Calculated properties

[PBEsol] Sn4S7Te (R3m), +2% biaxial strain in the (0001) plane: ε_⊥ (normal to the (0001) plane) = -1.011 %
[PBEsol] dibarium silicate (Pnma, orthorhombic), external pressure of 6 GPa: mean atomic volume = 15 Å³ per atom; vs expt.: Ba2SiO4 (Pnma) at ambient pressure: volume = 15.84 Å³/atom (diffraction)
[LDA] MgCuS2 (P4mm, tetragonal): mean atomic volume = 19 Å³ per atom
[rev-vdW-DF2] HfSnS2Se2 (P3m1, trigonal), ε_biax = +1% in the (0001) plane: unit-cell parameter a = 3.751 Å, unit-cell parameter c = 12.05 Å, density ρ = 5.872 g/cm^3, average nearest-neighbor distance = 2.644 Å, smallest first-neighbour distance of selenium = 2.675 Å, first-shell Se bond distance (max.) = 2.678 Å
[HSE06] BaCaTi2O6 (P4/mmm, tetragonal): theoretical band gap E_g = 3.3 eV
[PBEsol] Zn2SeS (P3m1, trigonal), +2% strain along [11-20], no Poisson relaxation: theoretical E_g^dir = 1.344 eV
[MACE-MPA-0 (machine-learned potential)] Y2SiGeO7 (Cm, monoclinic): mean atomic volume = 14 Å³ per atom
[PBE+D3(BJ)] lithium tetrachlorogallate (C2/m, monoclinic): density ρ = 2.870 g/cm^3, average nearest-neighbor distance = 2.382 Å, unit-cell parameter a = 11.87 Å, unit cell dimension b = 3.555 Å, unit-cell parameter c = 6.117 Å, conventional-cell β = 101.5 °
[PET-OMat-S (machine-learned potential)] MgFeO2 (R-3m, rhombohedral), +2% uniaxial deformation along [1-100]: energy relative to the unstrained structure = 1.448 meV per atom, longitudinal stress in uniaxial tension (+) or compression (−) = 3.106 GPa
[PET-OMat-S (machine-learned potential)] fluorite-type PtIn2, ε_biax = -2% in the (001) plane: energy relative to the unstrained structure = 5.599 meV per atom, average in-plane stress (σ_xx + σ_yy)/2 (tensile > 0) = -2.069 GPa
[PBE] Co2WTeO8 (P2, monoclinic): largest single-site spin moment (m_max) = 2.589 Bohr magnetons
[PBE] Co3RhAl4 (Im-3m, cubic): bulk modulus B = 183 GPa